First-principles data

When Hg₂ZnSTe₂(100) surface [I4̄m2] (6.5 Å slab) is calculated with HSE06 hybrid DFT, the conduction band minimum below the vacuum level is 4.01 eV. We ran r2SCAN meta-GGA on the (010) surface of WRh5 [Amm2] (8.2 Å film) and found that its electron work function is 4.45 eV. We ran rVV10 on a two-dimensional crystal of PdV₂Te₆ [C2/m] (1 monolayer) and found that its E_form is -0.12 eV atom⁻¹. We ran HSE06 hybrid DFT on Pb substituting for Cu in CuBS2 [I-42d] (10% Pb) (remark: doubtful) and found that its total magnetization of the cell is 0.250 μB and its highest spin moment of any atom is 0.018 μB. When a neutral oxygen interstitial defect (Oᵢ) in MgLaScIn [F4̄3m] (32-atom supercell) is calculated with r2SCAN meta-GGA, the near-Fermi-level density of states (DOS, window half-width ≈ 0.4 eV) is 0.665 states/eV per atom. We ran HSE06 hybrid DFT on the (100) face of tellurium(IV) oxide (TeO₂) [Ima2] (10.4 Å slab) (remark: doubtful: the cells may differ in a second way, such as a distortion that only some of them made, so their differences needn't come from the stated change) and found that its calculated minimum vertical band gap is 3.749 eV. As measured, bulk TeO2 (alpha-TeO2 (paratellurite), P41212) has a smallest direct gap of 3.79 eV (powder, diffuse reflectance spectroscopy). We ran r²SCAN+D3(BJ)-ATM on Ti substituting for Sc in ScCuZrSe4 [Imma] (1 in 4) and found that its substitution energy E_sub is 1.61 eV. When the (001) surface of HfB [Cmcm] (6.4 Å film) is calculated with HSE06 hybrid DFT, the calculated bandgap is 0.00 eV. As measured, bulk HfB (cubic, Fm-3m) has a band gap of 0 eV (a metal, no gap).